First-principles data

compound & symmetry & system & method & result & expt. \\
\hline
rhombohedral ScBiS3 & R3c & uniaxial [1-100] strain of +1.6% & GGA-PBEsol & calculated Eg^dir 1.558 eV & - \\
tetragonal CZTSe & I-42m & - & HSE & calculated Eg^dir 0.617 eV & Cu2ZnSnSe4 (tetragonal (kesterite or stannite), I-4): band gap 0.93 eV (300 K, spectroscopic ellipsometry) \\
α-SnS & Pnma & at 1.5 GPa & r2SCAN-L & calculated Eg^dir 1.213 eV & SnS (orthorhombic puckered-layer (Pmcn), Pnma) at ambient pressure: smallest direct gap 1.28 eV (300 K, polarized reflection/transmission) \\
Ag2ZnSiS4 & Pmn21 & -1% biaxial strain in the (001) plane & HSE & calculated Eg^dir 2.602 eV & unstrained Ag2ZnSiS4 (Pc): optical gap 3.28 eV \\
2H-copper aluminum oxide & P63/mmc & (11-20)-plane biaxial strain: -3.6%, cell clamped out of plane & GGA-PBEsol & calculated Eg^dir 2.391 eV & - \\
Sb3O4Br & P4/mmm & - & mTASK & calculated Eg^dir 2.352 eV & - \\
rhombohedral Cd5S2Se3 & R3m & - & TM & calculated Eg^dir 0.778 eV & - \\
CdHg3ZnS5 & R3m & - & HSE & calculated Eg^dir 0.919 eV; reciprocal of the direction-averaged inverse hole effective mass 0.266 m₀ & - \\
tetragonal AlB4N5 & I-4 & - & DSH & calculated Eg^dir 6.790 eV & - \\
monoclinic ScInS3 & P21/m & - & DD-r2SCANH & calculated Eg^dir 3.341 eV & - \\
CdZn5Te6 & P3m1 & - & r²SCAN & calculated Eg^dir 1.478 eV & - \\
ScInSe2O6F2 & Pm & - & DSH & calculated Eg^dir 6.977 eV & - \\
triclinic Si3GeTe4I4 & P1 & (010)-plane biaxial strain: -2.25%, cell clamped out of plane & r2SCAN+rVV10 & calculated Eg^dir 0.951 eV & - \\
rhombohedral molybdenum trichloride & R-3c & - & HSE & calculated Eg^dir 2.684 eV; largest atomic spin magnetic moment 2.223 μB & - \\
tetragonal Cs2NaNbSe4 & I-42m & - & HISS & calculated Eg^dir 2.977 eV; reciprocal of the direction-averaged inverse hole effective mass 1.294 m₀ & - \\
orthorhombic Al2PSb & Pmc21 & - & r2SCAN0 & calculated Eg^dir 2.340 eV & - \\
tetragonal Pb4CdTe5 & I4/m & - & TASK & calculated Eg^dir 1.867 eV & - \\
rhombohedral Ga5P4Sb & R3m & - & HISS & calculated Eg^dir 0.923 eV & - \\
monoclinic Mg2Si2PSbAs2 & C2 & (001)-plane biaxial strain: +3%, cell clamped out of plane & r²SCAN & calculated Eg^dir 1.259 eV & - \\
thortveitite-type cadmium pyrovanadate & - & - & r²SCAN & calculated Eg^dir 3.039 eV & - \\
tetragonal SbSeO & I4/mmm & - & HSE & calculated Eg^dir 0.627 eV; reciprocal of the direction-averaged inverse hole effective mass 0.514 m₀ & - \\
monoclinic SrSnN2O8 & C2/m & - & GW (G₀W₀@r2SCAN) & calculated Eg^dir 5.418 eV & - \\
orthorhombic In3GaP3As & Amm2 & - & DD-r2SCANH & calculated Eg^dir 1.315 eV & - \\
monoclinic LuYTl2Te3S & Pm & - & r²SCAN & calculated Eg^dir 1.441 eV & - \\
Nowotny–Juza lithium zinc arsenide & - & 6 GPa & B1WC & calculated Eg^dir 2.010 eV & LiZnAs (F-43m) at ambient pressure: band gap 1.51 eV \\
NaBeAs & P-6m2 & - & MN12-SX & calculated Eg^dir 2.028 eV & - \\
orthorhombic K2Pt3Te4 & Fmmm & - & GGA-PBEsol & calculated Eg^dir 0.650 eV & - \\
orthorhombic GeSi3 & Cmcm & (001) in-plane biaxial strain of -2.25% & HLE17 & calculated Eg^dir 1.147 eV & - \\
tetragonal sodium gallate & I-42d & (100) in-plane biaxial strain of -3% & RS-DDH & calculated Eg^dir 6.031 eV & - \\
orthorhombic Sr2Mg3O5 & Immm & uniaxial [001] strain of +0.8% & r2SCAN+D3(BJ)-ATM & calculated Eg^dir 2.455 eV & - \\
cubic Zr3TiO8 & P-43m & (001)-plane biaxial strain: +1.6%, cell clamped out of plane & HSE & calculated Eg^dir 5.072 eV & - \\
CaWO4 & P2/c & - & M06-SX & calculated Eg^dir 5.722 eV & - \\